DFT results

WMoO6 (space group No. 26), atomically thin sheet, 3-layer / r²SCAN+rVV10 (remark: doubtful) / electron affinity: 8.55 eV
InGaN2, (11-20)-cut slab, approximately 8 Å thick, indexed in the ordered unit cell, with Sb on the outermost In sites / PBE0@PBE / electron affinity: 3.07 eV
BaBi2O4, atomically thin sheet / DFT-PBE / electron affinity: 1.87 eV
La3LuO6 (space group Cm), (010) surface, 7.7 Å film / DFT-PBE / electron affinity: 1.20 eV
Si2GeSn(11-20) surface (space group No. 160), film thickness: 6.2 Å, termination: H / PBE+D3(BJ) / electron affinity: 3.22 eV
rutile tin dioxide(001) surface, 8.0 Å slab / WC / electron affinity: 6.10 eV [experiment: SnO2 (P42/mnm): electron affinity = 4.5 eV]
GeSi5(100) surface (space group No. 44), film thickness: 7.8 Å, termination: H / SCAN / electron affinity: 3.47 eV
Janus PtSSe, atomically thin sheet, 1-layer / DFT (LDA) (remark: doubtful) / electron affinity: 5.08 eV
antimony telluride (Sb2Te3) (space group No. 166), atomically thin sheet, 1-layer / r²SCAN+D3(BJ) / electron affinity: 4.06 eV
SnGe2C3(010) surface (space group No. 44), film thickness: 15.0 Å, termination: H / HSE06@PBE / electron affinity: 2.31 eV
HgZnS2(10-10) surface (space group No. 186), 3.4 Å slab / DFT-PBEsol / electron affinity: 4.12 eV
zinc blende gallium phosphide(110) surface (space group No. 216), 13.5 Å slab / DFT-PBEsol / electron affinity: 4.45 eV [experiment: electron affinity = 3.74 eV ((110) face, photoemission ionisation energy less the band gap)]
alpha-cristobalite silica(100) surface, 10.1 Å slab / DFT-PBEsol / electron affinity: 4.75 eV [experiment: SiO2 (amorphous): electron affinity = 0.9 eV (298 K)]
Na2LiF3(10-10) surface (space group No. 164), 11.0 Å slab / LAK / electron affinity: 1.29 eV
tin disulfide (SnS2), As on the S site in a sheet, sublattice concentration 1/24 / HSE06+D3(BJ) (remark: doubtful) / electron affinity: 6.30 eV
BiSb3Se6, atomically thin sheet / HSE06@PBE / electron affinity: 4.67 eV
Sn4GeSeTe4 (space group R3m), (11-20) surface, 8.7 Å film / DFT-PBEsol / electron affinity: 4.07 eV
TiVO4(010) surface (space group No. 7), 9.1 Å slab / DFT-r2SCAN / electron affinity: 5.42 eV
ZrTiO4, (100) film, about 8 Å thick, with Se for the outermost O / DFT-PBEsol / electron affinity: 4.55 eV
WSSe, sheet / DFT-r2SCAN (remark: doubtful) / electron affinity: 3.49 eV
antifluorite lithium selenide(111) surface, 17.4 Å slab / r²SCAN+SOC / electron affinity: 1.08 eV
Ga2TeSe (space group R3m), sheet, 1 layer / PBEsol+D3(BJ)+SOC (remark: doubtful) / electron affinity: 4.24 eV
PbSn4Te5(110) surface (space group No. 139), 12.9 Å slab / RPBE / electron affinity: 3.41 eV
InSe (space group R3m), sheet, 3 layers / DFT (LDA) / electron affinity: 4.86 eV [experiment: InSe (layered, R3m): electron affinity = 4.45 eV (few layers)]